When Cd2SSe [P-4m2] is calculated with LDA, the calculated bandgap energy is 0.62 eV.
We ran HSE06@PBE on CsLi3S2 (cesium lithium sulfide) [P-3m1] and found that its calculated bandgap energy is 3.58 eV.
When palladium silicide [P-62m] (+2.4% uniaxial strain along [1-100], other dimensions held) is calculated with PBEsol, the calculated bandgap energy is 0.00 eV. As measured, unstrained Pd2Si (P-62m) has a band gap of 0 eV (a metal, no gap).
When Sc2GaAl3N6 [Cm] is calculated with mBJ, the calculated bandgap energy is 2.54 eV.
We ran LDA on WMoSeSTe2 [P3m1] and found that its calculated bandgap energy is 0.51 eV.
We ran PBE+D3 on Ga4PAs2Sb [Pm] (on the lattice of In4PAs2Sb) and found that its calculated bandgap energy is 0.00 eV.
We ran rev-vdW-DF2 on NbSi3C2Ge2 [P3m1] (on the lattice of PbSi3C2Ge2) and found that its calculated bandgap energy is 0.00 eV.
We ran PBE0 on GeSi3 [P3m1] and found that its calculated bandgap energy is 1.78 eV.
When SnGeSi2O8 [Pmmm] (+1% uniaxial strain along [010]) is calculated with PBEsol, the calculated bandgap energy is 2.22 eV.
We ran PBEsol on WMo2N3 (tungsten molybdenum nitride) [Cmc21] (at 5 GPa) and found that its calculated bandgap energy is 0.00 eV.
When In2GaAlO6 (indium gallium aluminum oxide) [P-6m2] is calculated with GW (G0W0 from PBEsol), the calculated bandgap energy is 3.79 eV.
We ran vdW-DF-C09 on Pd3Co2NiSi3 (palladium cobalt nickel silicide) [Pm] and found that its calculated bandgap energy is 0.00 eV.
We ran B3LYP on Zr2S3Se [P3m1] (on the lattice of Sn2S3Se) and found that its calculated bandgap energy is 1.81 eV.
We ran PBE on LaAlPAs [P3m1] (on the lattice of InAlPAs) and found that its calculated bandgap energy is 0.00 eV.
We ran LDA on GeSiO4 [I-4] (+1.5% biaxial strain in the (110) plane, other dimensions held) and found that its calculated bandgap energy is 4.25 eV.
We ran LDA on WMoTe4 (tungsten molybdenum telluride) [Pmma] (+1% uniaxial strain along [001]) and found that its calculated bandgap energy is 0.74 eV.
We ran r2SCAN on PbSi5Ge6 [C2] and found that its calculated bandgap energy is 0.58 eV.
We ran PBE on WTiCN [P2/m] and found that its calculated bandgap energy is 0.00 eV.
We ran HSE06 on a two-dimensional (2D) nanosheet of cadmium(II) bromide (+0.75% biaxial strain in its plane) and found that its calculated bandgap energy is 4.19 eV.
We ran revPBE on Zr5CN4 [R-3m] and found that its calculated bandgap energy is 0.00 eV.
We ran LDA on WMoSe4 (tungsten molybdenum selenide) [Pmma] (+3% biaxial strain in the (100) plane, other dimensions held) and found that its calculated bandgap energy is 0.70 eV. As measured, Mo0.5W0.5Se2 (monolayer, P63/mmc) has an optical gap of 1.57 eV (monolayer, 300 K, photoluminescence).
We ran PBE on stannite CZTSe (+1.5% biaxial strain in the (100) plane, other dimensions held) and found that its calculated bandgap energy is 0.00 eV. Experimentally, unstrained Cu2ZnSnSe4 (I-4) has a band gap of 1.05 eV (single crystal, electrolyte electroreflectance).
When Pb7S4Se3 [R-3m] is calculated with LDA (VWN), the calculated bandgap energy is 0.15 eV.
When a sheet of HfNI (+1% biaxial strain in its plane) is calculated with HSEsol, the calculated bandgap energy is 1.85 eV.
When Pt6STe5 [Cm] (+3.6% shear strain between [100] and [010]) is calculated with PBEsol, the calculated bandgap energy is 0.00 eV.
We ran PBE+D3 on intermetallic LiBaBi [P-62m] (+2% uniaxial strain along [0001]) and found that its calculated bandgap energy is 0.51 eV.
We ran vdW-DF-C09 on intermetallic Au3Ag3Sn2 [Pm] (+3% shear strain between [001] and [010]) and found that its calculated bandgap energy is 0.00 eV.
When Cu2AlGaS4 (copper aluminum gallium sulfide) [I-4] is calculated with PBE0, the calculated bandgap energy is 3.10 eV.
We ran r2SCAN on Cd4SeSTe2 [Pm] (+2.4% biaxial strain in the (001) plane, other dimensions held) and found that its calculated bandgap energy is 0.42 eV.
When lanthanum copper oxyselenide [P4/nmm] (-1.5% biaxial strain in the (110) plane, other dimensions held) is calculated with PBEsol0, the calculated bandgap energy is 3.28 eV. In the lab, unstrained LaCuOSe (P4/nmm) shows a band gap of 2.8 eV (powder, diffuse reflectance absorption edge).
We ran PBE on Pb2ZrSnO6 (lead zirconium tin oxide) [R3m] (at 7.5 GPa) and found that its calculated bandgap energy is 3.00 eV.
We ran HSE06 on a sheet of TiSSe and found that its calculated bandgap energy is 0.00 eV.